Simulation summary

Within DFT (PBEsol), α-NiS (P6₃/mmc, no. 194) is found to have a volume of 12.7 Å³/atom. Experimentally, it has a volume of 13.60 Å³/atom (diffraction).
A 2D form of InS (in the unit cell of InSe) was studied in HSE06 hybrid DFT, where its computed band gap equals 2.18 eV.
ordered Ge₀.₃₇₅Si₀.₆₂₅ (P3m1, no. 156) ((0001) biaxial strain, ε_∥ = -1.5%, ε_⊥ = 0) was studied in GFN1-xTB (tight binding), where its computed band gap equals 0.21 eV.
A 2D form of ordered Mg₀.₅Zn₀.₅Cl₂ was studied in HSE06 hybrid DFT, where its computed smallest direct gap equals 5.970 eV.
SnNbTe4 (P-6m2) (at 4 GPa) was studied in DFT-LDA, where its density of states within about 0.2 eV of the Fermi level equals 0.885 states/eV per atom.
Within PET-OMat-S (machine-learned potential), Co₂Fe₃O₅ (R3̄m, no. 166) (uniaxial [0001] strain of -1.5%, laterally clamped) (remark: doubtful: it relaxed to a cell whose proportions differ from the given one's by over 8%) is found to have an energy relative to the unstrained cell of 1.577 meV/atom and a uniaxial stress, positive in tension of -3.339 GPa.
BaNbO₆SrZr (F4̄3m, no. 216) ((110) biaxial strain, ε_∥ = +1.6%, ε_⊥ = 0) was studied in DFT (PBEsol), where its mean distance to the nearest neighbour equals 2.211 Å, its shortest distance from Sr to its first shell of neighbours equals 2.897 Å and its longest distance from Sr to its first shell of neighbours equals 2.958 Å.
Within r2SCAN+D3(BJ)-ATM, AsTh (Pm3̄m, no. 221) is found to have a density of states within about 0.2 eV of the Fermi level of 0.773 states/eV per atom and a mean Fermi velocity of 4.866 10⁵ m/s.
Li₂NbO₆Sb (R3̄, no. 148) (-2% axial strain in the [112̄0] direction) was studied in DFT (PBEsol) (remark: doubtful), where its hole mass (harmonic mean over directions) equals 2.095 m_e.
C₃Si₅ (Cm, no. 8) was studied in optB88-vdW, where its density of states within about 0.2 eV of the Fermi level equals 0.100 states/eV per atom.
Y2ScInN4 (I4/mmm) (-2% biaxial strain in the (110) plane) was studied in DFT (PBE), where its lowest optical phonon at the zone centre (negative if imaginary) equals 99.28 cm⁻¹.
Within rVV10, C₃Sn₂ (R3̄m, no. 166) is found to have a computed band gap of 0.00 eV.
Within DFT-LDA, K₂Se₃ (Cmc2₁, no. 36) (-2% equibiaxial strain in (010)) is found to have a volume of 26.8 Å³/atom. In the lab, unstrained K2Se3 (Cmc21) shows a volume of 30.89 Å³/atom (diffraction).
Within GFN1-xTB (tight binding), ordered Ga₀.₅Al₀.₅P (R3m, no. 160) (uniaxial [11̄00] strain of +3%, laterally clamped) is found to have an energy relative to the unstrained cell of 7.523 meV/atom and a uniaxial stress, positive in tension of 3.571 GPa.
Within DFT (PBEsol), B₂In₂W (Imm2, no. 44) is found to have a volume of 15.4 Å³/atom.
MgSiO3 (R3c) (-3% uniaxial strain along [0001]) was studied in DFT (PBE), where its static dielectric constant equals 14.2. Experiment gives unstrained MgSiO3 (enstatite, Pbca) a static permittivity of 8 (typical rounded value, at MHz to GHz).